Simulation summary

When Zn3SeTe2 [Imm2] is calculated with Stillinger-Weber (force field), the volume is 26.4 Å³ per atom.
When Ta6NbC7 [Immm] ((010) in-plane biaxial strain of -2%) is calculated with PBEsol, the volume is 10.6 Å³ per atom.
We ran PBE+U on cubic disilver oxide and found that its volume is 18.6 Å³ per atom. As measured, Ag2O (Pn-3m) has a volume of 17.50 Å³/atom (diffraction).
When Ba4ZrTiSn2O12 [I4/mmm] ((100) in-plane biaxial strain of -1%) is calculated with PBEsol, the volume is 13.7 Å³ per atom.
We ran r²SCAN on AuInSbCl [R3m] (at 1.5 GPa) and found that its volume is 26.0 Å³ per atom.
We ran PET-OMat-S+D3(BJ) (machine-learned potential) on Zn2SeTe [P3m1] (-3.6% [0001] uniaxial strain) and found that its volume is 25.0 Å³ per atom.
When MgPb4SSe4 [I4mm] is calculated with LDA, the volume is 25.5 Å³ per atom.
We ran PET-OMAD-S (machine-learned potential) on CsPbClI2 [Pmmm] and found that its volume is 42.1 Å³ per atom.
When orthorhombic lanthanum indium oxide ((001) in-plane biaxial strain of +2%) is calculated with PBE, the volume is 14.8 Å³ per atom. Experiment gives unstrained LaInO3 (Pnma) a volume of 13.97 Å³/atom (295 K, diffraction).
When Fe2CoNiB2 [Fmm2] (+0.75% biaxial strain in the (001) plane) is calculated with LDA, the volume is 8.3 Å³ per atom.
When ZrTiN2 [P4/mmm] (-1% biaxial strain in the (110) plane) is calculated with SevenNet-l3i5 (machine-learned potential), the volume is 10.9 Å³ per atom.
When ZrMoN2 [P-3m1] (+3% biaxial strain in the (11-20) plane) is calculated with PBE, the volume is 11.6 Å³ per atom.